[r2SCAN] Cd2SeTe in P4/mmm, at 1.5 GPa: density of electronic states g(E) within roughly 0.2 eV on either side of the Fermi level = 0.270 states/eV per atom, average Fermi velocity = 4.234 10⁵ m/s, isotropic shear modulus μ (Hill approximation) = 29.47 GPa, polycrystalline Young's modulus (Hill) = 77.17 GPa, elastic stiffness c11 = 102.1 GPa, elastic stiffness c12 = 57.17 GPa
[PBEsol] ordered Ta0.5Nb0.5Mo in Imm2, no. 44: enthalpy of formation = -0.1 eV per atom
[PBE] CsLiH4SO5 in Cm, no. 8, +3% biaxial strain in the (001) plane: energy relative to the unstrained structure = 2.736 meV per atom, mean in-plane stress σ∥ (positive = tensile) = 1.317 GPa
[PBEsol] Cr3Fe3Sn2 in P-6m2, no. 187: mass per unit volume = 8.592 g/cm3, average nearest-neighbor distance ⟨dNN⟩ = 2.443 angstrom, a-axis length = 5.405 angstrom, c = 4.285 angstrom, Cr-site bond length averaged over the 12 nearest neighbours = 2.666 angstrom
[r2SCAN] HfZrSe2Te2, freestanding sheet: ionisation energy = 4.9 eV
[PBEsol] Fe7Pt4Ni3 in Pm, no. 6: enthalpy of formation = -0.1 eV per atom
[SevenNet-0 (machine-learned potential)] rock-salt zinc telluride in Fm-3m, no. 225: cell volume per atom = 24 Å³ per atom; vs expt.: ZnTe (F-43m): volume 28.08 Å³/atom (diffraction)
[rev-vdW-DF2] SbAlO3 in P4mm, no. 99, on the lattice of SbFeO3: directional harmonic mean hole mass ⟨1/mh*⟩⁻¹ = 0.576 m₀
[PBEsol] ZrHfO4 in P21/c, on the lattice of ZrTiO4: CBM effective mass = 0.64 m₀
[PBEsol] cadmium chloride (CdCl2), freestanding sheet (remark: doubtful): directional harmonic mean hole mass ⟨1/mh*⟩⁻¹ = 1.048 m₀
[PBEsol] LuNbO4 in P-4m2 (remark: without LO-TO splitting): highest optical phonon frequency at Γ = 643 cm^-1
[MACE-MPA-0 (machine-learned potential)] ordered Ta0.5Nb0.5C in C2/m, no. 12: cell volume per atom = 11 Å³ per atom